Simulation summary

Formula & Symmetry & System & lab value & Method & Remark & Result \\
\hline
tetragonal scheelite BiVO4 & - & point defect Co_{Bi}, 1 of 4 replaced & - & r²SCAN & - & net spin moment of the cell 4 μB; largest spin moment on one atom 2.906 μB \\
RhPdAgIn & F-43m, #216 & point defect Ni_{Pd}, 1 of 8 replaced & - & vdW-DF3-opt2 & - & density of states within about 0.4 eV of the Fermi level 0.378 states/eV per atom \\
Ru3CoAgAl5 & Cm & Ir substituting for Ru (next to 1 Ag, 7 Al, 2 Co and 4 Ru), 1 in 9 & - & r2SCAN+rVV10 & doubtful: it includes the strain energy of another functional's geometry & substitution energy -0.32 eV \\
RuRh3Co2 & P3m1, #156 & (11-20) slab, t_film = 4.0 Å & - & PBEsol & - & net magnetic moment 0.71 μB per atom \\
MnPdNi6 & P-6m2, #187 & - & - & r²SCAN & - & density of states within about 0.4 eV of the Fermi level 0.973 states/eV per atom; spin polarisation near the Fermi level -68.43 %; largest spin moment on one atom 3.747 μB \\
SnSi6C2Ge5 & P1, #1 & - & - & PBEsol & - & density of states within about 0.4 eV of the Fermi level 0.112 states/eV per atom \\
Ti2MoSb & P4/mmm, #123 & point defect Zr_{Ti}, 1 of 16 replaced & - & SevenNet-l3i5 (machine-learned potential) & - & substitution energy 0.32 eV \\
VRh & P4/mmm & (110) surface, 15.3 Å film & - & BEEF-vdW & doubtful: it includes the strain energy of another functional's geometry & surface energy 2.50 J/m² \\
HfPt3Pd4 & Immm & - & - & rev-vdW-DF2 & - & density of states within about 0.2 eV of the Fermi level 0.892 states/eV per atom \\
HfSSe & Cm & sheet, 1 layer & - & rVV10 & - & ionization potential 5.93 eV \\
WMoSiGe3 & Cm & (010) surface, 6.5 Å film & - & PBEsol & - & surface energy 2.39 J/m² \\
SrPt2ZnGe & - & (100) thin film, roughly 9 angstroms thick, using the ordered phase's crystallographic axes & - & HSE06 & - & work function 3.71 eV \\
Pt2Cu & I4/mmm, #139 & (001) slab, t_film = 16.7 Å & - & PBEsol & - & surface energy 2.20 J/m² \\
Ta4Nb2C3 & P3m1, #156 & - & - & r²SCAN & - & lattice constant a 3.118 Å; lattice constant c 14.87 Å \\
Pt2Co5Cu & Cmmm & - & - & MACE-MPA-0 (machine-learned potential) & - & shear modulus (Hill average) 99.30 GPa; Young's modulus (Hill average) 256.3 GPa; highest zone-centre vibration of the computed cell 242.2 cm⁻¹; energy of mixing from PtCu3 and PtCo3 in the I4/mmm structure 42.29 meV/atom; Poisson's ratio (Hill average) 0.290; longitudinal speed of sound in a polycrystal 5.177 km/s \\
NbMo8 & I4/mmm & (110) surface, 6.7 Å film & - & r2SCAN+D3(BJ) & - & work function 4.75 eV \\
V4Al5 & I4/mmm, #139 & - & - & r²SCAN & - & bulk modulus 145 GPa \\
KAuO2 & Cmcm, #63 & (100) slab, t_film = 10.8 Å & - & WC & - & electron affinity 2.93 eV \\
Zn2OS & I-42d, #122 & - & - & PBEsol & without LO-TO splitting & highest zone-center phonon frequency 466 cm⁻¹ \\
Sr4Ga3Ge & Pmm2, #25 & - & - & r²SCAN & - & lattice constant a 4.354 Å; lattice constant b 4.755 Å; lattice constant c 11.82 Å \\
MgGa2GeN4 & Pmm2, #25 & - & - & HSE06 & - & onset of strong absorption (10 per μm) 4.722 eV; reflectance at 589 nm 14.08 %; refractive index at 589 nm 2.201; extinction coefficient at 589 nm 0.000; refractive index at 193 nm 2.669; extinction coefficient at 193 nm 0.505 \\
ScGe2 & Cmcm, #63 & (100) slab, t_film = 7.7 Å & - & HISS & - & density of states within about 0.2 eV of the Fermi level 0.450 states/eV per atom \\
NiGaO3 & R-3 & (100) surface, 8.2 Å film & - & r²SCAN & - & net magnetic moment 0.20 μB per atom \\
PtCuTe4 & P2/m & neutral Te vacancy (next to 1 Cu and 2 Pt), 48-atom cell & - & r²SCAN & - & density of states within about 0.4 eV of the Fermi level 0.458 states/eV per atom \\
MgCd2Y4Ag & I4mm, #107 & - & - & PET-MAD-S 1.6 (machine-learned potential) & - & transverse speed of sound in a polycrystal 2.202 km/s; elastic Debye temperature 247.4 K \\
InAlPSb & Pmc21 & Sn substituting for Sb, 1 in 8 & - & LDA & doubtful: it includes the strain energy of another functional's geometry & substitution energy 0.60 eV \\
HfTaW2Si2 & Fmm2 & - & - & r²SCAN & - & density of states within about 0.4 eV of the Fermi level 0.623 states/eV per atom \\
Ir3Ge & I4/mcm, #140 & - & - & LDA & - & density of states within about 0.4 eV of the Fermi level 0.585 states/eV per atom \\
Sr-åkermanite (Sr2MgSi2O7) & - & point defect Au_{Mg}, 1 of 4 replaced & undoped Sr2MgSi2O7 (P-421m): optical gap 7.29 eV (powder, 10 K, host exciton peak in synchrotron VUV excitation spectrum) & HISS & - & calculated widest gap near the Fermi level 2.802 eV; calculated gap between filled and empty levels 2.740 eV; net spin moment of the cell 1 μB; largest spin moment on one atom 0.459 μB \\
KH3Cu2P2O8F2 & C2/m, #12 & - & - & HISS & - & calculated gap between filled and empty levels 5.210 eV; largest spin moment on one atom 0.829 μB \\
SrIrNiZn & R3m & neutral Ni interstitial, 32-atom cell & - & r²SCAN & - & largest shift of a host atom 0.368 Å \\
MnIn2SnO6 & R-3, #148 & point defect Cu_{i}^{×}, cell size N_atoms = 30 & - & vdW-DF & not the ground state & density of states within about 0.4 eV of the Fermi level 0.065 states/eV per atom; spin polarisation near the Fermi level -25.78 %; net spin moment of the cell 14.92 μB; largest spin moment on one atom 4.475 μB \\